First-principles data

orthorhombic dicobalt silicide by PBEsol → unit-cell parameter a 4.807 angstrom, lattice constant b 3.670 angstrom, c-axis length 6.972 angstrom, ρ_calc 7.880 g/cm3, mean NN distance 2.280 angstrom, minimum distance between any two atoms 2.269 angstrom [expt.: a = 4.906, b = 3.729, c = 7.09 Å (powder, Guinier X-ray diffraction, on the paper's own axes), density 7.28 g/cm³ (C37)]
monoclinic In3AlAs4 (space group Cm), (010)-oriented surface, 6.3 Å thick film by LDA → ionization energy 5.22 eV
L12 Fe3Pt (space group Pm-3m), (111)-oriented surface, 8.5 Å thick film by PBEsol → net magnetization 2.14 μ_B/atom
tetragonal La6In8ICl (space group I4/m) by r2SCAN+D4 (remark: doubtful: it includes the strain energy of another functional's geometry) → energy of mixing ΔE_mix (reference states: La3In4Cl and La3In4I, both in space group I4/mcm) -7.866 meV per atom
zinc-blende cadmium selenide (space group F-43m) by PET-OMAD-S (machine-learned potential) → formation energy -0.57 eV/atom [expt.: CdSe (P63mc): formation enthalpy -144.8 kJ/mol]
monoclinic WSSe (space group Cm), 2D sheet, 2L by PBE+D3(BJ) → mean NN distance 2.449 angstrom, out-of-plane distance between the outermost atoms 9.686 angstrom, average spacing between adjacent layers 6.283 angstrom
hexagonal MnMoN2 (space group P6_3/mmc) by LDA → net magnetization 0.53 μ_B/atom
orthorhombic B4AlSb3As2 (space group Imm2) by PBE → energy of mixing ΔE_mix (reference states: B4AlSb5 and B4AlAs5, both in space group Cm) 30.84 meV per atom